Computed values

Compound	Symmetry	Case	experimental value	Functional	Remark	Result
LaNiRuAl<sub>2</sub>	P4/nmm	-	-	PET-OMat-S (machine-learned potential)	without LO-TO splitting	top zone-centre optical mode 344 cm-1
Sn<sub>3</sub>SiO<sub>8</sub>	C222	-	-	r²SCAN	-	atomic volume 12.2 Å3/atom
HfTiAg10	I4/mmm	+0.5% uniaxial strain along [001]	-	r²SCAN	-	a-axis lattice constant 4.131 Å; unit-cell edge length c 24.70 Å; D<sub>calc</sub> 10.28 g/cm3; mean nearest-neighbor separation 2.901 Å; minimum first-shell coordination distance d<sub>min</sub> of Ag 2.889 Å; largest Ag–ligand distance in the first coordination shell 2.949 Å
Zr<sub>3</sub>W<sub>3</sub>Ir<sub>2</sub>	Pmm2	-	-	r2SCAN+SOC	doubtful: it includes the strain energy of another functional's geometry	formation energy per atom -0.25 eV per atom
CrPd<sub>6</sub>In	P4/mmm	+1.5% uniaxial strain along [100], other dimensions held	-	CHGNet 0.3.0 (machine-learned potential)	-	E(ε) − E(0) 1.592 meV/atom; uniaxial stress (+ tensile, − compressive) 2.092 GPa
Pb<sub>4</sub>SnSe<sub>3</sub>Te<sub>2</sub>	R3m	-	-	PET-OMat-S (machine-learned potential)	-	atomic volume 31.7 Å3/atom
MgNa<sub>2</sub>SnS<sub>4</sub>	P-42m	on the lattice of MgAg2SnS4	-	HSE06	-	computed smallest valence-to-conduction band gap at the same k-point 3.027 eV
In<sub>3</sub>GaN<sub>2</sub>Sb<sub>2</sub>	Pm	-	-	MACE-MPA-0 (machine-learned potential)	-	formation energy per atom 0.04 eV per atom
MnH₂	Pbcn, no. 60	at the lattice parameters of MgH₂	-	HSE06	-	computed energy gap 0.00 eV
MnF<sub>3</sub> (manganese(III) fluoride)	C2/c	spins parallel	MnF3 (C2/c): volume 12.55 Å³/atom (diffraction)	r²SCAN	-	atomic volume 13.4 Å3/atom
C<sub>5</sub>H<sub>3</sub>Cl<sub>2</sub>HgI<sub>2</sub>N	C2/c	-	-	LDA	-	computed energy gap 2.04 eV
Ni2Si3	P-4c2	-	-	PBEsol	-	atomic volume 12.5 Å3/atom
CuAu5	P2/m	-	-	r²SCAN	-	electronic density of states near the Fermi level (within about 0.2 eV) 0.262 states/eV per atom
rock-salt thallium chloride	Fm-3m	+1% biaxial strain in the (110) plane	unstrained TlCl (Pm-3m): zone-centre TO phonon 63.7 cm⁻¹ (single crystal, 298 K)	GAM	without LO-TO splitting	top zone-centre optical mode 64 cm-1
ScCu2Si2	I4/mmm	at 16 GPa	-	PBEsol	-	electronic density of states near the Fermi level (within about 0.2 eV) 0.224 states/eV per atom
AlGaSe2	Cm	-	-	SevenNet-l3i5+D3(BJ) (machine-learned potential)	-	atomic volume 24.8 Å3/atom
Zr<sub>2</sub>Ti<sub>5</sub>C<sub>3</sub>N<sub>4</sub>	R3m	+2.4% biaxial strain in the (0001) plane, other dimensions held	-	r²SCAN	-	mean nearest-neighbor separation 2.206 Å; minimum first-shell coordination distance d<sub>min</sub> of Zr 2.266 Å; largest Zr–ligand distance in the first coordination shell 2.350 Å
CaGa<sub>2</sub>Te<sub>4</sub>	P-42m	-	-	HSE06	-	computed energy gap 1.26 eV
YTa<sub>3</sub>O<sub>9</sub>	Pnma	on the lattice of LaTa3O9	-	PBEsol	-	computed smallest valence-to-conduction band gap at the same k-point 2.734 eV
VFe2Pd6	Fmmm	-2% uniaxial strain along [001]	-	PBEsol	doubtful	atomic volume 13.7 Å3/atom
LaLuAl<sub>2</sub>O<sub>6</sub>	P-3m1	-	-	PBEsol	-	formation energy per atom -3.23 eV per atom
SrAl2O4	P21	-0.5% biaxial strain in the (010) plane	unstrained SrAl2O4 (P21): refractive index 1.663 (at 589 nm, greatest principal value)	PBEsol	-	E<sub>onset</sub> (α = 10 μm⁻¹) 5.649 eV; optical reflectance for 589 nm light 7.721 %; index of refraction at 589 nm 1.770; extinction coefficient k at 589 nm 0.000; index of refraction at 193 nm 2.193; extinction coefficient k at 193 nm 0.260
Zr<sub>4</sub>TiSe<sub>5</sub>	C2/m	-	-	SevenNet-0 (machine-learned potential)	without LO-TO splitting	top zone-centre optical mode 219 cm-1
keatite (silica)	-	-4.5% uniaxial strain along [110]	-	r²SCAN	-	hole conductivity effective mass (directional harmonic mean) 2.666 m0